{"compound": "Na₄MgSi₂Se₆", "space_group": "C2", "method": "DD-RSH-CAM", "theoretical largest gap near EF [eV]": 4.398, "theoretical energy gap between occupied and unoccupied states [eV]": 4.398, "measured": "band gap 2.85 eV (UV-vis-NIR diffuse reflectance)"}
{"compound": "ordered Cd₀.₅Hg₀.₅S₀.₅Se₀.₅", "space_group": "P3m1", "system": "(112̄0) surface plane, 4.2 Å film", "method": "DFT-PBEsol", "ionization potential (IP) [eV]": 5.70}
{"compound": "Fe₂AlSi", "space_group": "Pm3̄m", "system": "Vac_Si⁰ center (site 2 of 2), 32-atom cell", "method": "PBEsol+DMFT", "maximum dynamically screened moment of a d shell in the paramagnetic state [μB]": 0.664, "largest unscreened (instantaneous) d-shell local moment [μB]": 1.757}
{"compound": "CaV₂O₆", "space_group": "C2/m", "system": "Ta_Ca center, 16.7% Ta", "method": "DD-r2SCANH", "theoretical energy gap between occupied and unoccupied states [eV]": 2.840, "net spin magnetic moment per cell [μB]": 3, "maximum site-projected spin moment [μB]": 0.780}
{"compound": "AlB₅N₆", "space_group": "P6̄2m", "method": "r2SCAN+rVV10", "volume per atom [Å³ per atom]": 9.5}
{"compound": "CrCo₅As", "space_group": "P4/mmm", "system": "Vac_Cr⁰ center, 28-atom cell", "method": "MS0", "remark": "doubtful: the cells may be in different spin or electronic states, so their differences needn't come from the stated change", "DOS within ~0.4 eV of EF [states/eV per atom]": 0.736, "spin polarisation near the Fermi level [%]": -11.97, "net spin magnetic moment per cell [μB]": 22.11, "maximum site-projected spin moment [μB]": 1.434}
{"compound": "HfSSe", "system": "Vac_S⁰ center in a sheet, 36-atom cell, from the pure elements", "method": "DFT-r2SCAN", "defect formation enthalpy ΔHf [eV]": 3.98}
{"compound": "ordered Mg₀.₄Zn₀.₆S₀.₈Te₀.₂", "space_group": "Cm", "method": "HISS", "theoretical largest gap near EF [eV]": 1.506, "theoretical energy gap between occupied and unoccupied states [eV]": 1.506}
{"compound": "Ti₃ZnAl₂", "space_group": "P4/mmm", "system": "Si_Al center, 1 in 18", "method": "DFT (LDA)", "remark": "doubtful: it includes the strain energy of another functional's geometry", "substitutional energy [eV]": -0.43}
{"compound": "L12 NbRu3", "space_group": "Pm-3m", "system": "W substituting for Nb, 1 in 8", "method": "DFT-HSE06", "remark": "doubtful: it includes the strain energy of another functional's geometry", "substitutional energy [eV]": 0.61}
{"compound": "Sr₃HfRu₂O₉", "space_group": "P3̄m1", "method": "DFT-HSE06", "maximum site-projected spin moment [μB]": 1.456}
{"compound": "Li₂AlBS₄", "space_group": "I4̄", "system": "Be_B center, 1 in 8", "method": "r2SCAN+D3(BJ)", "remark": "doubtful: the moment doesn't fit the electron count, so bands are partly filled on this k-mesh", "theoretical largest gap near EF [eV]": 3.399, "theoretical energy gap between occupied and unoccupied states [eV]": 0.000}
{"compound": "ordered In₀.₇₅Ga₀.₂₅Te₀.₅Se₀.₅", "space_group": "Pm", "system": "two-dimensional crystal, 2 layers", "method": "rVV10", "ionization potential (IP) [eV]": 5.41}
{"compound": "Pd3Al", "space_group": "P4/mbm", "system": "Ga substituting for Al, 1 in 8", "method": "DFT-PBEsol", "substitutional energy [eV]": 0.58}
{"compound": "Ca₄BiAsO", "space_group": "Cmcm", "method": "DFT-HSE06", "theoretical band gap Eg [eV]": 1.68}
{"compound": "Nb4BSi", "space_group": "P4/mcc", "method": "DFT-PBEsol", "DOS within ~0.4 eV of EF [states/eV per atom]": 0.502}
{"compound": "zinc-blende InAs", "system": "B_In center, 12.5% B", "method": "r2SCANh", "theoretical largest gap near EF [eV]": 0.272, "theoretical energy gap between occupied and unoccupied states [eV]": 0.272, "measured": "InAs (F-43m): band gap 0.42 eV (at 2 K, by photoluminescence, on a single crystal)"}
{"compound": "Ti₅FeN₆", "space_group": "C2/m", "system": "(010) surface plane, 8.9 Å film", "method": "HSE12s", "remark": "not the ground state; doubtful: this k-mesh is coarse for a metal", "WF [eV]": 3.31}
{"compound": "BaCaC2O6", "space_group": "P21/m", "system": "B substituting for C (site 2 of 2), 1 in 8", "method": "DFT-HSE06", "theoretical largest gap near EF [eV]": 4.951, "theoretical energy gap between occupied and unoccupied states [eV]": 1.835, "net spin magnetic moment per cell [μB]": 1, "maximum site-projected spin moment [μB]": 0.541}
{"compound": "CaTl3", "space_group": "Pm-3m", "method": "r2SCAN+SOC", "DOS within ~0.2 eV of EF [states/eV per atom]": 0.465, "average band velocity magnitude at EF [10⁵ m/s]": 7.952}
{"compound": "PbBrI", "space_group": "Pnma", "system": "(110) surface plane, 10.0 Å film", "method": "DFT-r2SCAN", "electron affinity [eV]": 3.27}
{"compound": "Sn₃Ge₃Si", "space_group": "Cm", "system": "In_Sn center (site 5 of 6), 1 in 18", "method": "optB88-vdW", "theoretical energy gap between occupied and unoccupied states [eV]": 0.000}
{"compound": "wurtzite InSb", "system": "Cl_Sb center, 1 in 24", "method": "DFT-PBEsol", "length of lattice vector a [Å]": 4.608, "cell length c [Å]": 7.556, "avg. dopant–NN distance (4 neighbors) [Å]": 2.872, "ΔV/V (per-atom volumes) [%]": 0.258}
{"compound": "Hf4SeS", "space_group": "P-6m2", "system": "neutral Se-on-S antisite, 24-atom cell, from the pure elements", "method": "SevenNet-l3i5 (machine-learned potential)", "defect formation enthalpy ΔHf [eV]": 0.66}
{"compound": "CsLiHgTe₂", "space_group": "I4̄m2", "system": "Sb_Hg center, 1 in 5", "method": "PET-OMat-S (machine-learned potential)", "substitutional energy [eV]": 1.18}
{"compound": "Ga6P3As2Sb", "space_group": "Pmm2", "system": "neutral Ga vacancy (site 1 of 6), 24-atom cell, from the pure elements", "method": "DFT-PBEsol", "remark": "doubtful", "defect formation enthalpy ΔHf [eV]": 3.26}
{"compound": "RbNa₂Au₃BiSb", "space_group": "R3m", "method": "SevenNet-l3i5+D3(BJ) (machine-learned potential)", "volume per atom [Å³ per atom]": 26.7}
{"compound": "ordered Mg₀.₇₅Hg₀.₂₅Se", "space_group": "Pmn2₁", "system": "Cd_Hg center, 1 in 4", "method": "rSCAN", "remark": "doubtful: it includes the strain energy of another functional's geometry", "substitutional energy [eV]": -1.05}
{"compound": "Ti6Pt7Al16", "space_group": "Fm-3m", "system": "Ga substituting for Al (13-fold site), 1 in 16", "method": "rVV10", "DOS within ~0.4 eV of EF [states/eV per atom]": 0.338}
{"compound": "Sb₄Te₃", "space_group": "C2/m", "method": "DFT (LDA)", "theoretical energy gap between occupied and unoccupied states [eV]": 0.000}
{"compound": "Au₃In₃BiSb₂", "space_group": "P3m1", "system": "Hg_Au center (next to 4 In and 4 Sb), 1 in 12", "method": "DFT-HSE06", "remark": "doubtful", "substitutional energy [eV]": 0.82}
{"compound": "Fe₃Pt₂Ni₇", "space_group": "P4/mmm", "system": "Mn_Ni center (next to 4 Fe and 8 Ni), 1 in 28", "method": "r2SCAN+rVV10", "DOS within ~0.4 eV of EF [states/eV per atom]": 0.593, "spin polarisation near the Fermi level [%]": -57.47, "net spin magnetic moment per cell [μB]": 66.46, "maximum site-projected spin moment [μB]": 3.624}